First-principles data

vdW-DF-cx run on ZrPt3Si3Ge in Pm finished: theoretical band gap = 0.00 eV
DFT (PBEsol) run on B1 Fe1 Ta1 in P-62m, no. 189 finished: theoretical band gap = 0.00 eV
rSCAN run on Ca1 I1 P1 Sr1 in P4/mmm, no. 123 finished: theoretical band gap = 0.00 eV
DFT (PBEsol) run on F4 In2 Ni1 in I4/mmm, no. 139 (remark: not the ground state) finished: theoretical band gap = 0.36 eV
DFT (LDA) run on GeSi2O6 in C222, +1.5% uniaxial strain along [001] finished: theoretical band gap = 4.56 eV
DFT (LDA) run on TiNbO4 in I41/a finished: theoretical band gap = 0.00 eV
HSE06@PBE run on Ge1 O7 Si1 Y2 in Cm, no. 8, (010) in-plane biaxial strain of +1.5%, no out-of-plane cell relaxation finished: theoretical band gap = 5.98 eV
HSE06@PBE run on In2 O7 Sn2 in Fd-3m, no. 227, under 6 GPa finished: theoretical band gap = 2.19 eV
PBEsol+U run on titanium orthosilicate in P2, no. 3, -3% biaxial strain parallel to (100) finished: theoretical band gap = 4.41 eV
HSEsol run on In3As2Sb in P1, +2.25% biaxial strain in the (010) plane finished: theoretical band gap = 0.00 eV
PBEsol+D3(BJ) run on beta-bismuth monoiodide, +1% biaxial strain parallel to (100) finished: theoretical band gap = 0.53 eV [expt.: BiI (C2/m): band gap 0.14 eV (ARPES on cleaved)]
r2SCAN+D4 run on rubidium graphite in P6/mmm, no. 191, (0001) in-plane biaxial strain of +2%, no out-of-plane cell relaxation finished: theoretical band gap = 0.00 eV [expt.: unstrained RbC8 (Fddd): band gap 0 eV (a metal, no gap)]
hybrid DFT (HSE06) run on Au1 Br4 Ga1, free-standing 2D crystal, at the lattice parameters of AgGaBr4 finished: theoretical band gap = 1.94 eV
DFT (PBE) run on cesium auride in Pm-3m, no. 221 finished: theoretical band gap = 1.03 eV [expt.: optical gap 2.5 eV (strong excitonic absorption threshold, weaker absorption at lower energies, optical absorption)]
r2SCAN+D3(BJ) run on Ca1 O2 Sr1 in P4/mmm, no. 123 finished: theoretical band gap = 3.82 eV
PBE0@PBE run on Cd2 S1 Se1 in P-4m2, no. 115 finished: theoretical band gap = 2.36 eV
DFT (PBE) run on Cd1 Mg2 O4 Zn1 in Pm, no. 6, +1.6% biaxial strain parallel to (001) finished: theoretical band gap = 1.19 eV
HSE06@PBE run on Al1 As4 Ga3 in Pmm2, no. 25 finished: theoretical band gap = 1.57 eV [expt.: Ga0.75Al0.25As (alloy, F-43m): band gap 1.81 eV (film, 300 K, direct, reflectivity)]
mBJ run on Ge2 Se2 Sn1 Te1 in Imm2, no. 44, +4.5% [001]/[100] shear strain finished: theoretical band gap = 0.45 eV
PBE0 run on HfO2 in C2/m finished: theoretical band gap = 7.33 eV [expt.: HfO2 (phase not stated): band gap 5.8 eV (approximate)]
PW91 run on Al1 N5 Sc4 in R-3m, no. 166, uniaxial strain ∥ [0001]: +2.4% finished: theoretical band gap = 0.23 eV
GW (G0W0@LDA) run on sodium niobium oxide in Pm-3m, no. 221 finished: theoretical band gap = 2.79 eV [expt.: band gap 3.29 eV (cubic perovskite)]
HSE06@PBE run on Br1 Cl3 Li1 Na3 in Imm2, no. 44 finished: theoretical band gap = 5.56 eV
DFT (PBEsol) run on Ir4 Ti1 Zr1 in F-43m, no. 216, under 15 GPa finished: theoretical band gap = 0.00 eV